Simulation summary

* Cu$_{4}$Mo$_{5}$O$_{17}$ (P$\bar{1}$, #2): HSE06 hybrid DFT computed least direct gap 1.70 eV
* LiCuIn$_{2}$Se$_{4}$ (I$\bar{4}$, #82): HSE06 hybrid DFT computed least direct gap 1.53 eV, computed band gap with spin-orbit coupling 1.44 eV [lab value: LiCuIn2Se4 (alloy, I-42d): band gap 1.5 eV]
* MgNi$_{2}$O$_{3}$ (Immm, #71): r2SCAN meta-GGA computed least direct gap 2.73 eV
* MgSO$_{4}$ (Pnma, #62): HSE06 hybrid DFT computed least direct gap 7.89 eV